First-principles data

With HSE06, we obtain for CuIn3P2Te2 (P-4m2, tetragonal) an atomic volume of 28.0 Å³ per atom. With r2SCAN, we obtain for Ni3PdSn4 (P21/m, monoclinic) an atomic volume of 17.8 Å³ per atom. Calculations on Ba2VS4 (Pnma, orthorhombic) with r²SCAN+rVV10 yield an atomic volume of 26.4 Å³ per atom. With r2SCAN, we obtain for Rb2Zn3S4 (Ibam, orthorhombic) an atomic volume of 24.0 Å³ per atom. With r2SCAN, we obtain for Ca5Al2Si2N8 (Pbcn, orthorhombic) an atomic volume of 12.9 Å³ per atom. With r²SCAN+rVV10, we obtain for KCaPt6B2 (P6/mmm, hexagonal) an atomic volume of 15.4 Å³ per atom. With r2SCAN, we obtain for BaPdSn3 (I4mm) an atomic volume of 27.3 Å³ per atom. Calculations on Mg2CdTeSe2 (Cmc21, orthorhombic) with r2SCAN yield an atomic volume of 29.1 Å³ per atom. Calculations on PrEuRuH6 (F-43m) with r2SCAN yield an atomic volume of 11.3 Å³ per atom. Calculations on HgIn4As4Se (R3m, rhombohedral) with r²SCAN+rVV10 yield an atomic volume of 28.3 Å³ per atom. With rev-vdW-DF2, we obtain for Bi3Se4 (R-3m) an atomic volume of 29.1 Å³ per atom. Experimentally, it has a volume of 29.67 Å³/atom (diffraction). Calculations on Hg3OCl4 (P213, cubic) with r2SCAN yield an atomic volume of 25.3 Å³ per atom. When it is measured, the volume is 24.81 Å³/atom (diffraction). With r²SCAN+rVV10, we obtain for MgHg4S5 (I-4m2, tetragonal) an atomic volume of 24.9 Å³ per atom. With r2SCAN, we obtain for GdPd2O4 (I41/a) an atomic volume of 12.1 Å³ per atom. With r2SCAN, we obtain for α-Sr3(PO4)2 (R-3m, rhombohedral) an atomic volume of 12.8 Å³ per atom. As measured, it has a volume of 12.69 Å³/atom (diffraction). Calculations on HfTi3P2 (I4mm) with r2SCAN yield an atomic volume of 15.4 Å³ per atom.